DFT results

compound  symmetry  theory  result  experiment
Zr2Co2SnTe  R3m  r²SCAN+rVV10  r2SCAN-BTE phonon thermal conductivity at 300 K, maximised over all directions 17.32 W m⁻¹ K⁻¹  -
MgGa2GeN4  Pmn2_1, No. 31  r²SCAN  optical dielectric constant calculated with r2SCAN 5.04  -
Sc3Os3Ge2B  Pnma, No. 62  r²SCAN  heat of formation -0.60 eV atom⁻¹  -
zircon-type CaCrO4  -  r²SCAN+U  B0 80 GPa  bulk modulus 103.7 GPa (powder, energy-dispersive X-ray diffraction in a diamond anvil cell)